Crystal; Symmetry; System; measured; Method; Remark; Result
Ni3PtGe2Si2; Pm, #6; +0.75% (001) biaxial strain; -; PBEsol; -; near-Fermi-level density of states (DOS, window half-width ≈ 0.2 eV) 0.303 states/eV per atom
ZrTiN2; P4/mmm; -; -; PBEsol; -; "near-Fermi-level density of states (DOS, window half-width ≈ 0.2 eV) 0.402 states/eV per atom; mean Fermi velocity ⟨vF⟩ 7.548 10⁵ m/s; G_Hill 173.6 GPa; modulus of elasticity (Hill average) 430.8 GPa; elastic stiffness coefficient c11 502.8 GPa; elastic stiffness coefficient c12 214.0 GPa"
ZnCdS2; P3m1, #156; uniaxially strained by -2.4% along [0001]; -; PBEsol; -; εs 9.3
Ge5SSeTe3; Cm, #8; under uniaxial strain of +3% in the [010] direction, other dimensions fixed; -; LDA; doubtful: the gap is so narrow that the bands may be inverted; conduction-band effective mass 0.19 m_0
rock-salt titanium nitride; -; uniaxially strained by -0.5% along [001]; -; PET-OMat-S (machine-learned potential); without LO-TO splitting; highest optical phonon frequency at Γ 499 1/cm
AlNiNa2F7; Imma, #74; -; -; LDA; doubtful: it includes the strain energy of another functional's geometry; formation energy -2.95 eV per atom
Ga2Ag3Ni3; Pmmm, #47; -; -; MACE-MPA-0 (machine-learned potential); without LO-TO splitting; highest optical phonon frequency at Γ 208 1/cm
LiNbO3-type zinc metagermanate; -; -; -; PBEsol; -; mh* (harmonic average over directions) 2.452 m_0
Co3O4 (cobalt(II,III) oxide); Fd-3m, #227; +4.5% (001) biaxial strain; unstrained Co3O4 (Fd-3m): volume = 9.37 Å³/atom (diffraction); PBE; doubtful; cell volume per atom 9.3 Å^3/atom
ZrSiO4 (zirconium silicate); Cmmm, #65; -; ZrSiO4 (phase not stated): band gap = 6.5 eV (approximate); HSE06; -; calculated energy gap 3.09 eV
Pb3Eu; P4/mmm, #123; -; -; PBEsol; -; "near-Fermi-level density of states (DOS, window half-width ≈ 0.4 eV) 1.055 states/eV per atom; largest single-site spin moment (m_max) 6.564 μ_B"
TaYBr7Cl; P1, #1; +1.2% (100) biaxial strain; -; PBE+D3(BJ); doubtful; mh* (harmonic average over directions) 1.609 m_0
YGaAl2N4; P-42m; -; -; GW (G₀W₀@PBE); -; calculated energy gap 2.96 eV
In2PSb; P3m1, #156; +1% (11-20) biaxial strain; -; PBEsol; -; "ΔE vs. the undeformed cell 1.728 meV/atom; mean in-plane stress (negative in compression) 0.931 GPa"
Cs2BrCl; P4/mmm, #123; -; -; PET-MAD-S 1.6 (machine-learned potential); -; cell volume per atom 37.9 Å^3/atom
Pb2GeSe3; P-3m1, #164; +1% (10-10) biaxial strain; -; MACE-MPA-0 (machine-learned potential); -; "ΔE vs. the undeformed cell 1.207 meV/atom; mean in-plane stress (negative in compression) 0.704 GPa"
Sc6GaN7; R-3m; -; -; PET-OMAD-S+D3(BJ) (machine-learned potential); without LO-TO splitting; highest optical phonon frequency at Γ 677 1/cm
Al2Mg3N4; C2/c, #15; uniaxially strained by +1.5% along [001]; -; PBE; -; "first-shell Al bond distance (max.) 1.945 angstrom; average transverse strain -0.377 %"
KNbO3; Amm2; -; electronic permittivity = 4.69; PBE+D2; -; average high-frequency dielectric constant 5.125
AuPdCoFe3; Amm2, #38; -; -; PBEsol; -; total magnetic moment per atom 1.70 μ_B/atom
NiP2SiSe6; C2; -; -; rev-vdW-DF2; -; ⟨dNN⟩ (Si site, 6-fold coordination) 2.680 angstrom
ZnPbO2; P4mm; at 3 GPa; -; PBEsol; -; cell volume per atom 14.8 Å^3/atom
ScInAsCl; R3m, #160; at a pressure of 2 GPa; -; rev-vdW-DF2; without LO-TO splitting; highest optical phonon frequency at Γ 372 1/cm
stannite copper cadmium tin selenide; -; -0.8% (001) biaxial strain; -; r2SCAN; -; "ΔE vs. the undeformed cell 0.616 meV/atom; mean in-plane stress (negative in compression) -0.511 GPa"